Experimentally, Fe2O3 (R-3c) has a formation enthalpy of -824.2 kJ/mol, or -1.708 eV/atom (haematite, 298.15 K). According to GGA-PBE, hematite (ferric oxide) has a formation energy of -1.0 eV/atom.

According to r²SCAN, SrPd4Si4 in P42/nmc has a magnetic moment of 0.0 μB/atom.

At the DFT-LDA level, Na2H(BH4) in Pmc21 shows a formation energy of -0.3 eV/atom.

At the r²SCAN+rVV10 level, Pb2OsBr6 in Fm-3m shows a calculated band gap of 0.0 eV.

According to r²SCAN+U, FeMoO5 in P-1 has a density of 4.14 g/cm³ and an energy above competing phases of 174 meV/atom.

At the r²SCAN+U+rVV10 level, VTcBr6 in R-3 shows a calculated least direct gap of 0.62 eV.

At the r²SCAN level, BaFe2TeSe2 in Pm shows a volume of 27 Å³/atom.

According to r²SCAN, TiMoH4 in R-3m has a calculated band gap of 0.0 eV.

At the r²SCAN+rVV10 level, BaAg2Hg2S4 in P4/nbm shows a calculated band gap of 1.7 eV.

Experimentally, RuSn2 (I4/mcm) has a volume of 19.37 Å³/atom (diffraction). At the r²SCAN level, RuSn2 in Fm-3m shows a volume of 21 Å³/atom.

Experiment gives YCo2 (amorphous) a saturation moment per atom of 1.07 μB (per Co atom, extrapolated to 0 K). At the r²SCAN level, YCo2 in I41/amd shows a largest atomic moment of 1.50 μB, a magnetisation of 0.50 T, a size of the spin polarisation at Fermi level of 38 % and a lead of parallel spins over the best other order of 26 meV per magnetic atom.

At the GGA-PBE level, Rb2PtS2 in Immm shows a magnetic moment of 0.0 μB/atom.

At the r²SCAN+rVV10 level, BeZr6Cl12 in R-3 shows a magnetic moment of 0.0 μB/atom.

According to GGA-PBE, ScCrSi2S6 in P2/c has a density of 2.47 g/cm³, an energy above competing phases of 68 meV/atom and a cohesive energy of 4.49 eV/atom.

According to r²SCAN, Ca3Sn2 in P4/mbm has a magnetic moment of 0.1 μB/atom.

At the an optimally tuned hybrid with spin-orbit coupling level, bismuth zinc titanate (Bi2ZnTiO6) in P4mm shows a calculated band gap of 2.1 eV.

When AgSbS2 (miargyrite, monoclinic, Cc) is measured, the band gap is 1.72 eV (powder, diffuse reflectance spectroscopy). According to HSE, silver antimony sulfide (AgSbS2) in Fdd2 has a calculated least direct gap of 1.13 eV.

According to r²SCAN, LiZrRhPb in F-43m has a volume of 17 Å³/atom.

According to r²SCAN+U, Ca3Fe2Ge3O12 in Ia-3d has a density of 4.54 g/cm³ and an energy above competing phases of -48 meV/atom.

In experiments on NaSbTe2 (alloy, Fm-3m), the band gap is 0.47 eV. According to HSE, NaSbTe2 in Fdd2 has a calculated least direct gap of 1.22 eV.

According to GGA-PBE, Cs2TeOF4 in Cmcm has a calculated band gap of 5.1 eV.

According to r²SCAN, Na4HgPdF8 in Cmmm has a calculated band gap of 1.9 eV.

According to HSE06, on r²SCAN's cells, Cs2RbAs7 in P1 has a HSE06 gap's slope with pressure of -110.5 meV per GPa.

According to PBEsol+DMFT at 600 K with a fixed double counting, paramagnetic, MnFeIr4 in P4/mmm (double counting: fixed, kelvin: 600) has a paramagnet's gap by DMFT of 0.0 eV, a paramagnet's largest lasting local moment along one axis by DMFT of 3.1 μB and a largest instantaneous local moment along one axis by DMFT of 3.36 μB.

According to GGA-PBE, Cu3Au-type VIr3 has a shear modulus of 217 GPa and a Young's modulus of 532 GPa.

According to r²SCAN+U, Hg2MnF6 in P42/mnm has a largest atomic moment of 4.22 μB, a magnetisation of 0.00 T and a lead of parallel spins over the best other order of -3 meV per magnetic atom.

At the HSE level, KLiSc2Te4 in R-3m shows a calculated least direct gap of 2.15 eV.

In experiments on Ba2PbO4 (I4/mmm), the density is 7.34 g/cm³ (tetragonal). At the HSE06+D3 level, barium orthoplumbate (Ba2PbO4) in I4/mmm shows a calculated least direct gap of 3.47 eV, a density of 7.61 g/cm³ and an energy above competing phases of -19 meV/atom.

At the r²SCAN+rVV10 level, Cs2TiVCl6 in P-3m1 (remark: the magnetic order is undecided) shows a magnetic moment of 0.0 μB/atom.

According to r²SCAN+rVV10, La2GeI2 in Pmc21 has a magnetic moment of 0.0 μB/atom.

At the r²SCAN+rVV10 level, MnZrTe3 in R-3 shows a magnetic moment of 0.0 μB/atom.

According to r²SCAN, NaEuAu2 in Amm2 has a largest atomic moment of 6.84 μB, a magnetisation of 0.82 T, a size of the spin polarisation at Fermi level of 37 % and a lead of parallel spins over the best other order of 10 meV per magnetic atom.